Simulation summary

- La2PtCu (Amm2), -3.6% biaxial strain in the (100) plane: mBEEF average volume per atom 24 Å^3/atom
- cubic gallium nitride, uniaxial strain ε = +1.5% along [111]: DFT (PBEsol) average volume per atom 11 Å^3/atom; vs observed: unstrained GaN (P63mc): volume = 11.52 Å³/atom (diffraction)
- K2AuCuTe2 (P-6m2): MACE-MPA-0 (machine-learned potential) average volume per atom 32 Å^3/atom
- rock-salt CaO (Fm-3m), +1.5% uniaxial strain along [110]: DFT-LDA average volume per atom 13 Å^3/atom; vs observed: unstrained CaO (Fm-3m): volume = 13.92 Å³/atom (298 K, diffraction)
- Ba₃SSe₂ (P3̄m1, #164): MACE-MPA-0+D3(BJ) (machine-learned potential) average volume per atom 35 Å^3/atom
- Sn₃Ge₂Si₃ (P3m1, #156), pressurized to 0.5 GPa: DFT (PBEsol) average volume per atom 25 Å^3/atom
- FeC₂N₂S₂ (C2/m, #12), uniaxial strain ε = +1.5% along [100]: r²SCAN+rVV10 (remark: not the ground state) average volume per atom 17 Å^3/atom; vs observed: unstrained FeC2N2S2 (C2/m): volume = 16.92 Å³/atom (10 K, diffraction)
- RhCaSiN (P4/nmm, #129): PET-OMAD-S (machine-learned potential) average volume per atom 15 Å^3/atom
- CdPb₂I₆ (P3̄1m, #162), pressurized to 6 GPa: CHGNet 0.3.0+D3(BJ) (machine-learned potential) (remark: doubtful: it relaxed to a cell whose proportions differ from the given one's by over 8%) average volume per atom 33 Å^3/atom
- c-boron nitride, uniaxial strain ε = -1% along [111]: DFT (r2SCAN) average volume per atom 6 Å^3/atom; vs observed: unstrained BN (F-43m): volume = 5.91 Å³/atom (diffraction)
- ZnRuZr₂ (P4/mmm, #123): r²SCAN+rVV10 average volume per atom 18 Å^3/atom
- HfSc₂MgN₄ (P2/m, #10): hybrid DFT (HSE06) average volume per atom 11 Å^3/atom
- Ac₂Cs₂SeS₃ (Pm, #6), uniaxial strain ε = +0.8% along [100]: DFT (PBEsol) average volume per atom 35 Å^3/atom
- SnVS₂Se₂ (P3̄m1, #164): DFT-LDA average volume per atom 20 Å^3/atom
- TlNa₂KBrCl₃ (Pm, #6), biaxial ε_∥ = +3%, (001) plane: DFT (PBEsol) average volume per atom 28 Å^3/atom
- Pb₂GeSn (P3m1, #156), biaxial ε_∥ = -0.8%, (0001) plane: DFT (PBEsol) average volume per atom 34 Å^3/atom